trigonal CaZn₂As₂ (space group P3̄m1, No. 164), (101̄1) surface, 9.7 Å thin film by HSE06@PBE => ionization energy 5.08 eV
monoclinic WSSe (space group Cm, No. 8), 2D sheet, 3-layer-thick film by LDA (remark: doubtful) => ionization energy 5.27 eV
HfSe₂, 2D sheet, -0.8% in-plane biaxial strain by r2SCAN+rVV10 => ionization energy 5.69 eV
rock-salt MgSe, (110) surface, 9.7 Å thin film by LAK => ionization energy 5.10 eV
SiO2, (0001) film, about 7 Å thick, with S for the outermost O by PBE => ionization energy 7.12 eV
orthorhombic RbAuS (space group Cmcm, No. 63), (100) surface, 9.9 Å thin film by PBEsol+D3(BJ) => ionization energy 4.22 eV
HfZrO4, (010) film, about 7 Å thick ({100} on the underlying tetragonal axes) by PBEsol => ionization energy 5.85 eV
CsGaS₂-mC16, (001) surface, 16.6 Å thin film by HSE06@PBE => ionization energy 6.01 eV
GeSi5 (space group Imm2), (010) surface, 5.8 Å film, hydrogen-capped by PBEsol => ionization energy 4.71 eV
cotunnite-type PbF₂, (010) surface, 7.7 Å thin film by HSE06@PBE => ionization energy 7.64 eV
rock-salt KCl (space group Fm3̄m, No. 225), (001) surface, 15.6 Å thin film by PBEsol => ionization energy 6.25 eV; vs lab value: KCl (Fm-3m): ionisation energy 8.72 eV (photoelectric threshold)
chalcopyrite AgGaSe₂, (110) surface, 4.2 Å thin film by vdW-DF2 => ionization energy 6.19 eV
As₂Se₂S, 2D sheet by LDA => ionization energy 5.30 eV
rhombohedral Al₂SeS (space group R3m, No. 160), 2D sheet, thickness 1 layer by PBE+D3(BJ) => ionization energy 6.01 eV
Nb2AsP (space group Imm2), (010) surface, 3.4 Å film by PBEsol => ionization energy 4.92 eV
trigonal AlGa₂As₃ (space group P3m1, No. 156), (112̄0) surface, 4.0 Å thin film by PBEsol => ionization energy 5.39 eV
fluorite CdF₂, (111) surface, 19.0 Å thin film by HSE06@PBE => ionization energy 9.96 eV; vs lab value: CdF2 (Fm-3m): ionisation energy 11.7 eV (photoemission threshold, Ar-sputtered and annealed surface, UPS)
tetragonal CrS₂ (space group I4̄2d, No. 122), (110) surface, 5.4 Å thin film by PBE => ionization energy 5.75 eV
trigonal Ga₂TeSe (space group P3m1, No. 156), 2D sheet, 2-layer-thick film by HSE06@PBE (remark: doubtful) => ionization energy 5.20 eV
tetragonal MgCd₄Se₂Te₃ (space group I4̄m2, No. 119), (100) surface, 9.0 Å thin film by vdW-DF => ionization energy 5.35 eV
monoclinic In₃Se₂S (space group Cm, No. 8), 2D sheet, thickness 1 layer by PBEsol+D3 => ionization energy 6.08 eV
GeSi3 (space group C2/m), (100) surface, 12.6 Å film, hydrogen-capped by LDA => ionization energy 4.76 eV
YScInN3 (space group I4mm), (110) surface, 4.7 Å film by PBEsol => ionization energy 3.61 eV
orthorhombic TiO₂ (space group Pnma, No. 62), (001) surface, 9.0 Å thin film by PBEsol => ionization energy 6.65 eV; vs lab value: TiO2 (P42/mnm): ionisation energy 7.57 eV (single crystal, (001) face, UPS work function plus XPS valence-band edge)
trigonal InGaN₂ (space group P3m1, No. 156), (112̄0) surface, 8.4 Å thin film by HSE06@PBE => ionization energy 6.13 eV
tetragonal CdTeMoO₆ (space group P4̄2₁m, No. 113), 2D sheet, thickness 1 layer by rev-vdW-DF2 => ionization energy 8.24 eV
rhombohedral GaAlPSb (space group R3m, No. 160), (112̄0) surface, 6.1 Å thin film by PBEsol => ionization energy 5.05 eV
HfSn2Se6 (space group C2/m), sheet, 1 layer by PBE0@PBE => ionization energy 6.69 eV
monoclinic TiSn₂S₄Se₂ (space group Cm, No. 8), 2D sheet, thickness 1 layer by r2SCAN+rVV10 (remark: doubtful) => ionization energy 6.39 eV
pyrite-type RuTe₂, (001) surface, 6.5 Å thin film by PBE => ionization energy 4.76 eV
YSc₂N₃, (110) thin film, ~9 Å thick ({100} of the parent cubic lattice) by PBE => ionization energy 3.18 eV
InSb, (110) thin film, about 9 Å thick, with arsenic in place of the outermost antimony by PBE => ionization energy 4.75 eV